hybrid DFT (HSE06) gives MoWSeTe3 (space group #156) ((0001)-plane biaxial strain: -2.4%, cell clamped out of plane) a computed lowest direct bandgap of 1.385 eV.

HSE03 predicts that 8H-ZnS (space group #186) ((10-10)-plane biaxial strain: -1.5%) has a computed lowest direct bandgap of 3.091 eV. When unstrained ZnS (8H, P63mc) is measured, the band gap is 3.83 eV.

r2SCAN+D3(BJ) predicts that Ga2TeSe (space group P-6m2) (at 4 GPa) has a computed lowest direct bandgap of 0.678 eV. As measured, GaTe0.5Se0.5 (alloy, monoclinic, C2/m) has a band gap of 1.8 eV (nanostructure, photoluminescence).

HSE06@PBE gives NaCl-type SrSe a computed lowest direct bandgap of 3.713 eV. When it is measured, the smallest direct gap is 4.47 eV (single crystal, optical spectra).

GW (G0W0@PBE) predicts that Ta2O5 (space group #65) (P2/m starting geometry) has a computed lowest direct bandgap of 4.096 eV. In the lab, Ta2O5 (Amm2) shows a band gap of 4.0 eV (powder, diffuse reflectance).

HSE06@PBE predicts that AlGa3As3Sb (space group #8) (+5.4% shear deformation between [010] and [100]) has a computed lowest direct bandgap of 0.979 eV.

DFT-PBEsol predicts that tetragonal LaOF (space group P4/nmm) has a computed lowest direct bandgap of 4.633 eV.

HSE06@PBE gives Ta2Mg4S9 (space group #165) a computed lowest direct bandgap of 2.088 eV.

DFT-PBEsol gives Ba2CaSn3O9 (space group P-3m1) a computed lowest direct bandgap of 1.341 eV.

GW (G0W0@PBE) predicts that Li2TaNbO6 (space group I4mm) (+0.75% biaxial strain in the (001) plane) has a computed lowest direct bandgap of 3.466 eV.

PBE0 predicts that ScAl2BN4 (space group Pm) (on the lattice of GaAl2BN4) has a computed lowest direct bandgap of 5.378 eV.

LAK gives AlInSc2N4 (space group #12) (+2.4% uniaxial deformation along [100], cell otherwise fixed) a computed lowest direct bandgap of 2.318 eV.

hybrid DFT (HSE06) predicts that GaLaO3 (space group #74) ([001] axis strained uniaxially by -0.75%) has a computed lowest direct bandgap of 5.080 eV. Experiment gives unstrained GaLaO3 (Pnma) a band gap of 4.4 eV.

DFT (r2SCAN) gives In2GaAlN4 (space group P21) (+1.5% shear strain between [100] and [010]) a computed lowest direct bandgap of 1.174 eV.

HSE06@PBE predicts that SbI3 (space group #148) (cell parameters taken from AsI3) has a computed lowest direct bandgap of 2.648 eV. When unstrained SbI3 (R-3) is measured, the band gap is 2.3 eV.

WC gives GeZrO4 (space group #50) (cell parameters taken from HfZrO4) a computed lowest direct bandgap of 2.277 eV.